Simulation summary

- Cd7S5Se2 (space group R3m), neutral Se-on-S antisite (site 1 of 5), 42-atom cell: LDA calculated largest eigenvalue gap in the neighborhood of the Fermi level 0.286 eV, calculated HOMO-LUMO energy gap ΔE$_{HL}$ 0.286 eV
- ordered Sc$_{0.25}$Ga$_{0.5}$Al$_{0.25}$N (space group No. 111), Cd incorporated on the Al sublattice (CdAl), 1 in 4: PBEsol calculated largest eigenvalue gap in the neighborhood of the Fermi level 2.158 eV, calculated HOMO-LUMO energy gap ΔE$_{HL}$ 0.000 eV
- LiI (space group P63mc), Br substituting for I, 1 in 18: PBE0 calculated largest eigenvalue gap in the neighborhood of the Fermi level 6.192 eV, calculated HOMO-LUMO energy gap ΔE$_{HL}$ 6.192 eV [expt.: LiI (P63mc): optical gap 6.12 eV (film, exciton spectrum)]
- AlGaN2 (space group P-4m2): r2SCAN0 calculated largest eigenvalue gap in the neighborhood of the Fermi level 5.136 eV, calculated HOMO-LUMO energy gap ΔE$_{HL}$ 5.136 eV
- ordered InP$_{0.5}$As$_{0.5}$ (space group No. 115), neutral As-site vacancy (VAs), 32-atom cell: r2SCANh (remark: doubtful: the step to a band edge, which was taken from another method's bands, may not hold here) calculated largest eigenvalue gap in the neighborhood of the Fermi level 0.259 eV, calculated HOMO-LUMO energy gap ΔE$_{HL}$ 0.032 eV
- ordered Ge$_{2.5}$Si$_{0.5}$N$_{4}$ (space group No. 166): HSE06@PBE calculated largest eigenvalue gap in the neighborhood of the Fermi level 3.253 eV, calculated HOMO-LUMO energy gap ΔE$_{HL}$ 3.253 eV
- zincblende boron antimonide, substitutional Zn on the B site, 1 in every 27 substituted: LDA calculated largest eigenvalue gap in the neighborhood of the Fermi level 0.556 eV, calculated HOMO-LUMO energy gap ΔE$_{HL}$ 0.000 eV
- Ba$_{2}$ZrSnO$_{6}$ (space group No. 123), P incorporated on the O sublattice (PO) (next to 2 Zr), 1 in 24: SCAN calculated largest eigenvalue gap in the neighborhood of the Fermi level 0.531 eV, calculated HOMO-LUMO energy gap ΔE$_{HL}$ 0.346 eV [expt.: undoped BaZr0.5Sn0.5O3 (alloy, Pm-3m): band gap 4.2 eV (UV-vis diffuse reflectance at room temperature)]
- In$_{3}$P$_{2}$As (space group No. 44): HSEsol calculated largest eigenvalue gap in the neighborhood of the Fermi level 0.954 eV, calculated HOMO-LUMO energy gap ΔE$_{HL}$ 0.954 eV
- Mg3Zn2O5 (space group R-3m), neutral Zn vacancy, 40-atom cell: PBEsol calculated largest eigenvalue gap in the neighborhood of the Fermi level 2.933 eV, calculated HOMO-LUMO energy gap ΔE$_{HL}$ 0.000 eV
- GaAl3P2As2 (space group Pm), Si substituting for Ga, 1 in 4: HSE06 calculated largest eigenvalue gap in the neighborhood of the Fermi level 1.722 eV, calculated HOMO-LUMO energy gap ΔE$_{HL}$ 0.000 eV
- InAlP2 (space group P-4m2), neutral P-on-Al antisite, 32-atom cell: HSE06@PBE calculated largest eigenvalue gap in the neighborhood of the Fermi level 0.840 eV, calculated HOMO-LUMO energy gap ΔE$_{HL}$ 0.807 eV [expt.: Al0.5In0.5P (alloy, F-43m): smallest direct gap 2.69 eV (film, 5 K)]